When Bi3Sb5 (#160) (+0.75% equibiaxial strain in (0001)) is calculated with MACE-MPA-0+D3(BJ) (machine-learned potential), the energy relative to the unstrained cell is 0.529 meV/atom and the mean in-plane stress, positive in tension is 0.353 GPa.
When CoTiCu2 (#47) is calculated with MACE-MPA-0 (machine-learned potential), the shear modulus (Hill average) is 35.28 GPa, the Young's modulus (Hill average) is 97.23 GPa, the Poisson's ratio (Hill average) is 0.378, the longitudinal speed of sound in a polycrystal is 4.862 km/s, the transverse speed of sound in a polycrystal is 2.153 km/s and the elastic Debye temperature is 309.6 K.
We ran GGA-PBEsol on an isolated sheet of VMoSeTe3 and found that its density of states within about 0.2 eV of the Fermi level is 0.561 states/eV per atom, its spin polarisation near the Fermi level is -26.47 % and its largest spin moment on one atom is 0.645 μB.
When K2SeBr6 (potassium hexabromoselenate(IV)) (#225) (-1% uniaxial strain parallel to [110]) is calculated with LDA, the density is 4.130 g/cm³, the mean distance to the nearest neighbour is 2.764 Å, the shortest distance from Se to its first shell of neighbours is 2.543 Å, the longest distance from Se to its first shell of neighbours is 2.547 Å and the mean transverse strain is 0.292 %.
We ran PET-OMat-S (machine-learned potential) on MnFe2Co2Ni7 (#47) (under biaxial strain of -3% in the (001) plane, other dimensions fixed) and found that its energy relative to the unstrained cell is 22.40 meV/atom and its mean in-plane stress, positive in tension is -11.08 GPa.
We ran GGA-PBEsol on CoPdSi2 (P21) and found that its density is 7.551 g/cm³, its mean distance to the nearest neighbour is 2.379 Å, its lattice constant a is 4.590 Å, its lattice constant b is 4.612 Å, its lattice constant c is 4.604 Å and its β of the conventional cell is 91.80 °.
We ran GGA-PBEsol on RuCo (#166) (remark: not the ground state; doubtful) and found that its spin polarisation near the Fermi level is 2.72 % and its largest spin moment on one atom is 0.618 μB.
When TaSiC2 (P63mc) (+3% uniaxial strain along [1-100]) is calculated with MACE-MPA-0 (machine-learned potential), the volume is 12.6 Å³/atom.
We ran AM05 on Cs2LaYZn2Te6 (#12) and found that its calculated band gap is 1.51 eV.
When In4Si3O12 (#220) is calculated with MACE-MPA-0 (machine-learned potential), the lowest optical phonon at the zone centre (negative if imaginary) is -43.84 cm⁻¹.
We ran SevenNet-0 (machine-learned potential) on In4PAsSb2 (#5) and found that its volume is 32.1 Å³/atom.
When LiBiO3 (lithium bismuthate) (#148) is calculated with r²SCAN, the calculated band gap is 1.68 eV. As measured, LiBiO3 (Pccn) has an optical gap of 1.8 eV (diffuse reflectance).
We ran GGA-PBEsol on BiAs (bismuth arsenide) (#160) and found that its volume is 27.1 Å³/atom.
When Sr4PdO6 (#167) is calculated with GGA-PBEsol, the calculated band gap is 1.54 eV.
When FeCo3 (#221) is calculated with SCAN, the volume is 10.9 Å³/atom.
We ran GGA-PBE on tetragonal strontium acetylide (#139) (remark: without LO-TO splitting) and found that its highest zone-center phonon frequency is 1858 cm-1. As measured, SrC2 (I4/mmm) has a highest zone-centre phonon of 1850 cm⁻¹ (powder).
When MgZn6O7 (#44) is calculated with r²SCAN+D4, the calculated smallest direct gap is 1.326 eV.
When W2MoO9 (P-3m1) is calculated with PET-OMAD-S (machine-learned potential), the volume is 13.7 Å³/atom.
When perovskite SrVO3 (-0.5% equibiaxial strain in (111)) is calculated with GGA-PBE, the net magnetic moment is 0.00 μB/atom.
We ran GGA-PBEsol on Au4BN2Cl (P4/mmm) (on the lattice of Ag4BN2Cl) and found that its mean distance to the nearest neighbour is 2.001 Å and its mean distance from the Au site to its 2 nearest neighbours is 2.247 Å.
When Co3Pd2Ni3 (Pm) (-2% biaxial strain in the (001) plane) is calculated with EAM (force field), the volume is 11.9 Å³/atom.
We ran GGA-PBEsol on FePb2TaO6 (#225) (-2% equibiaxial strain in (111)) and found that its mean in-plane stress, positive in tension is -6.034 GPa.
When YCuOS (#25) (+2.4% equibiaxial strain in (001)) is calculated with GGA-PBE, the lowest optical phonon at the zone centre (negative if imaginary) is 76.72 cm⁻¹.
When HfSiSe (P4/nmm) (+2% biaxial strain in the (001) plane) is calculated with r²SCAN, the volume is 18.5 Å³/atom. As measured, unstrained HfSiSe (P4/nmm) has a volume of 18.27 Å³/atom (diffraction).
We ran r²SCAN+rVV10 on IrNiSi4 (#166) and found that its volume is 14.1 Å³/atom.
When rutile GeO2 (P42/mnm) (at 3 GPa) is calculated with r²SCAN, the mean electron effective mass is 0.26 m_e.
We ran GGA-PBEsol on WGe2SiO8 (#156) and found that its volume is 22.0 Å³/atom.
When MnFeNi (#156) (-1.5% uniaxial strain parallel to [0001]) is calculated with GGA-PBEsol, the density of states within about 0.2 eV of the Fermi level is 1.252 states/eV per atom, the mean Fermi velocity is 2.840 10⁵ m/s, the energy relative to the unstrained cell is 3.977 meV/atom and the uniaxial stress, positive in tension is -8.012 GPa.
We ran GGA-PBEsol on Fe2InP (#4) (-0.8% equibiaxial strain in (100)) and found that its net magnetic moment is 0.54 μB/atom.
When wurtzite gallium mononitride is calculated with GGA-PBE, the bulk modulus is 176 GPa. As measured, it has a bulk modulus of 188 GPa (hexagonal).
When Sr2HfZrO6 (#225) (pressure: 3 GPa) is calculated with GGA-PBEsol, the mean electron effective mass is 0.47 m_e.
We ran r²SCAN on Ca3VO4 (Pm-3m) and found that its formation energy is -2.90 eV/atom.